Computed values

rhombohedral Fe7O9F3 (R3) was studied in r2SCAN+U, where its maximum magnetic moment on an individual atom equals 4.00 μB, its net magnetization equals 0.29 T and its energy of the lowest non-ferromagnetic order relative to the ferromagnetic state equals -231 meV per magnetic atom.
Within r2SCAN+rVV10, tetragonal CsNi5Ge3 (P4/mmm) is found to have a heat of formation of -0.19 eV/atom.
ScZr3O (Pm-3m) was studied in DFT-r2SCAN, where its elastic shear modulus equals 61 GPa and its modulus of elasticity equals 158 GPa.
Within DFT-r2SCAN, monoclinic KTi2S4 (P21/m) (remark: the magnetic order is undecided) is found to have a net magnetic moment μ of 0.14 μB/atom.
Within DFT-r2SCAN, tetragonal MgCo10Zn4Si5 (I4/m) is found to have a bulk modulus K of 203 GPa.
cubic Fe2CoGe (210) (F-43m) was studied in DFT-r2SCAN, where its vacuum work function equals 4.34 eV.
HfTaCo5Ni (Immm) was studied in DFT-r2SCAN, where its net magnetic moment μ equals 0.46 μB/atom.
Within DFT-r2SCAN, tetragonal Li2CuGa4 (102) (P4/mmm) is found to have a surface energy of 0.75 J m-2.
B2 nickel monoaluminide (Pm-3m) was studied in DFT-r2SCAN, where its net magnetic moment μ equals 0.00 μB/atom.
monoclinic HfZrN2IBr (Pm) was studied in DFT-r2SCAN, where its volume per atom equals 24.0 A^3/atom.
Within DFT-r2SCAN, trigonal Hf2ZrOs3Ir3Al3 (P3m1) is found to have a volume per atom of 15.5 A^3/atom.
rhombohedral Sc3Co4Sn (R-3m) was studied in DFT-PBEsol, where its volume per atom equals 14.4 A^3/atom.
trigonal BiSb2Te3 (P-3m1) was studied in r2SCAN+rVV10, where its volume per atom equals 33.3 A^3/atom.
CaPb2MgO6 (Pmn21) was studied in DFT-r2SCAN, where its volume per atom equals 12.9 A^3/atom.
Within DFT-r2SCAN, tetragonal PdSiTe2 (I-42d) is found to have a heat of formation of -0.02 eV/atom.
monoclinic CsBa3I6 (P21/m) was studied in r2SCAN+rVV10, where its density equals 4.55 g/cc, its energy above the convex hull of competing phases equals 50 meV/atom and its cohesive energy Ec equals 3.51 eV/atom.
Within the study of a defect (r2SCAN, against HSE06's band edges), K_i in monoclinic Ga3Al5O12 (Cm) is found to have an E_f(defect) at EF = (EV + EC)/2 for the most favorable chemical potentials of 7.08 eV.
orthorhombic Cu2MgSiTe4 (110) (Pmn21) was studied in r2SCAN+rVV10, where its surface energy equals 0.36 J m-2.
hexagonal Fe3Ru2Si3 (P63/mcm) was studied in DFT-r2SCAN, where its heat of formation equals -0.24 eV/atom.
Within DFT-r2SCAN, BAs3N (P1) is found to have a volume per atom of 22.5 A^3/atom.
Within DFT-HSE06, orthorhombic RbGeON (Ima2) is found to have a theoretical lowest direct bandgap of 3.87 eV, a theoretical energy gap including spin-orbit interaction of 3.84 eV, a density of 4.88 g/cc and an energy above the convex hull of competing phases of 134 meV/atom.
Within DFT-r2SCAN, orthorhombic La2SnO (132) (Cmcm) is found to have a surface energy of 0.79 J m-2.
Mn3Fe9Co (P1) was studied in DFT-r2SCAN, where its net magnetic moment μ equals 2.20 μB/atom.
tetragonal Ba2MgF6 (I4/mmm) was studied in DFT-HSE06, where its theoretical lowest direct bandgap equals 9.03 eV.
alpha-quartz-type ferric phosphate was studied in DFT-HSE06, where its theoretical lowest direct bandgap equals 4.25 eV, its density equals 2.86 g/cc and its energy above the convex hull of competing phases equals -53 meV/atom. Measurements on it find a density of 3.05 g/cm³ (α).
corundum-type Mg4Ta2O9 (0001) was studied in G0W0 from r2SCAN, with the vacuum from r2SCAN, where its G0W0 ionization potential of the most stable surface equals 7.14 eV and its one-shot GW electron affinity at the most stable facet equals 0.19 eV.
calcite-type indium orthoborate (R-3c) (start: r²SCAN) was studied in GW (G0W0 from r2SCAN), where its theoretical band-gap energy equals 5.56 eV. In experiments on InBO3 (R-3c), the band gap is 5.4 eV (powder).
orthorhombic Fe2RhBO6 (P212121) was studied in r2SCAN+U, where its energy of the lowest non-ferromagnetic order relative to the ferromagnetic state equals -150 meV per magnetic atom.
Within DFT-r2SCAN, orthorhombic CaGeWO6 (Pna21) is found to have an elastic shear modulus of 95 GPa and a modulus of elasticity of 236 GPa.
Within DFT-r2SCAN, hexagonal KSnP (0001) (P63mc) (remark: may be polar) is found to have a surface energy of 0.42 J m-2.
monoclinic MgZr7TaAl2Pb4N4 (Pm) was studied in DFT-r2SCAN, where its density equals 8.24 g/cc, its cohesive energy Ec equals 5.48 eV/atom and its N(EF) equals 0.359 per eV per atom.
monoclinic LaI2Cl (100) (P21/m) was studied in r2SCAN+rVV10, where its surface energy equals 0.17 J m-2.